{"compound": "MgB2C2", "space_group": "Pnnm, #58", "method": "DFT-PBEsol", "computed VBM–CBM gap [eV]": 1.19}
{"compound": "MgHgO2", "space_group": "P3m1, #156", "method": "MACE-MPA-0 (machine-learned potential)", "mean atomic volume [Å³ per atom]": 15.0}
{"compound": "wurtzite MgTe", "space_group": "P63mc, #186", "method": "PBEsol+D3", "G_Hill [GPa]": 10.28, "Hill-averaged Young's modulus [GPa]": 28.35, "elastic stiffness c11 [GPa]": 55.03, "elastic stiffness c12 [GPa]": 34.64, "elastic stiffness c13 [GPa]": 29.36}
{"compound": "Ba2NiOF5", "space_group": "C2/c, #15", "method": "DFT-r2SCAN", "maximum local spin moment [μB]": 1.150}
{"compound": "RuAl2", "space_group": "I4/mmm", "system": "at 12 GPa", "method": "DFT-r2SCAN", "softest optical mode frequency at q = 0 (negative if unstable) [cm^-1]": 290.4}
{"compound": "2H-AgInO2", "system": "biaxially strained by -1% in the (0001) plane", "method": "HSE06@PBE", "computed min. direct gap [eV]": 2.319, "experiment": "unstrained AgInO2 (3-layer polytype, R-3m): smallest direct gap 3.0 eV (powder, diffuse reflectance)"}
{"compound": "B2 CuPd", "system": "biaxially strained by -1% in the (001) plane", "method": "revPBE", "remark": "doubtful", "electronic DOS in a window of about ±0.2 eV centered on the Fermi energy [states/eV per atom]": 0.685, "mean in-plane stress (negative in compression) [GPa]": -0.718}
{"compound": "Al2Zr2O7", "space_group": "C2/m, #12", "system": "at 12 GPa", "method": "DFT-r2SCAN", "length of lattice vector a [angstrom]": 7.480, "cell parameter along the b axis [angstrom]": 6.899, "cell parameter along the c axis [angstrom]": 4.996, "density ρ [g/cm3]": 4.629, "average distance from each atom to its closest neighbor [angstrom]": 1.797, "shortest center-to-vertex distance in the Al coordination polyhedron [angstrom]": 1.709}